Simulation summary

Crystal & Space group & Case & Method & Remark & Result & lab value \\
\hline
ordered NbAs$_{0.5}$P$_{0.5}$ & Imm2 & - & PBE+SOC & - & density of states within about 0.4 eV of the Fermi level 0.276 states/eV per atom & - \\
Mg1 N4 Si2 Sn1 & Cm & - & HSE06@PBE & - & calculated band gap 1.6 eV & - \\
Cu1 Ge1 O2 & P3m1 & - & DFT (LDA) & - & net magnetic moment 0.0 μB/atom & - \\
AgAuYTlO4 & P-6m2 & 2 + 2 superlattice & SevenNet-0 (machine-learned potential) & - & elastic constant C44 6.92 GPa & - \\
ferroelectric LiTaO$_3$ & - & - & PET-MAD-S 1.6 (machine-learned potential) & - & volume 10 Å³/atom & volume = 10.56 Å³/atom (diffraction) \\
Zr2SnSiO8 & I-4m2 & - & DFT-r2SCAN & - & density 5.209 g/cm³; mean distance to the nearest neighbour 1.840 Å; lattice constant a 6.748 Å; lattice constant c 6.402 Å; mean distance from Zr to its 4 nearest neighbours 2.139 Å & - \\
Pb2MnSe2Te & P3m1 & - & PET-OMat-S (machine-learned potential) & - & formation energy -0.4 eV/atom & - \\
B1 In1 P1 Sb1 & P3m1 & - & PBE+D3 & - & mean electron effective mass 0.27 m_e & - \\
wurtzite GaSb & P63mc & - & DFT-PBEsol & - & formation energy -0.1 eV/atom & GaSb (F-43m): formation enthalpy = -41.8 kJ/mol, or -0.217 eV/atom (298 K) \\
AlGaP2O8 & C2 & 2 + 2 superlattice & DFT (LDA) & - & mean electron effective mass 0.62 m_e & - \\
HfCl4 & P2/c & - & vdW-DF-cx & - & mean electron effective mass 2.42 m_e & - \\
ordered Hf$_{0.5}$Zr$_{0.5}$Ta$_{0.5}$Nb$_{0.5}$S$_4$ & P2/m & 1 + 1 superlattice & DFT (LDA) & doubtful: it includes the strain energy of another functional's geometry & formation energy -1.4 eV/atom & - \\